Task: estimate the r2SCAN+rVV10 result for GaHfTaO6 (space group P312).
Answer: V/N 11 Å^3/atom

Q: What does r²SCAN give for ScOF (space group P2$_1$3)?
A: The V/N is 11 Å^3/atom.
Measurements on ScOF (P21/c) find a volume of 11.46 Å³/atom (diffraction).

Task: estimate the HSE result for CsVBr3 (space group P63/mmc).
Answer: V/N 33 Å^3/atom
Experiment gives it a volume of 31.36 Å³/atom (diffraction).

Q: What does r2SCAN+D4 give for IrTeI (space group P$\bar{3}$)?
A: The V/N is 27 Å^3/atom.

Task: estimate the r2SCAN+rVV10 result for CuInS$_2$ (space group P3m1).
Answer: V/N 19 Å^3/atom
Experiment gives CuInS2 (I-42d) a volume of 21.04 Å³/atom (diffraction).

Q: What does GGA-PBE give for Re$_2$P (space group Pnma)?
A: The V/N is 14 Å^3/atom.
When Re2P (Pnma) is measured, the volume is 13.62 Å³/atom (diffraction).

Q: What does GGA-PBE give for BaMg$_2$Sn$_2$ (space group P4/nmm)?
A: The V/N is 30 Å^3/atom.

Task: estimate the r²SCAN result for TiIr$_2$Si$_2$ (space group P$\bar{3}$m1).
Answer: V/N 15 Å^3/atom

Q: What does r²SCAN give for pyrite-type SiO$_2$?
A: The V/N is 7 Å^3/atom.
In the lab, SiO2 (P3221) shows a volume of 12.54 Å³/atom (diffraction).

Task: estimate the r²SCAN result for PaCoGe (space group F-43m).
Answer: V/N 19 Å^3/atom

Q: What does r²SCAN give for Li$_2$Mn$_2$Hg$_{13}$O$_3$ (space group P$\bar{1}$)?
A: The V/N is 20 Å^3/atom.

Q: What does r2SCAN+rVV10 give for Cs$_2$NaIrF$_6$ (space group P$\bar{3}$m1)?
A: The V/N is 18 Å^3/atom.

Q: What does HSE give for Ba$_3$Lu$_2$O$_5$Cl$_2$ (space group I4/mmm)?
A: The V/N is 20 Å^3/atom.

Task: estimate the r2SCAN+U result for AgNiCoF6 (space group Cccm).
Answer: V/N 13 Å^3/atom

Task: estimate the r²SCAN result for NiMnSe$_2$ (space group R3m).
Answer: V/N 20 Å^3/atom

Task: estimate the r²SCAN result for ReFeP (space group P-62m) (no spin).
Answer: V/N 12 Å^3/atom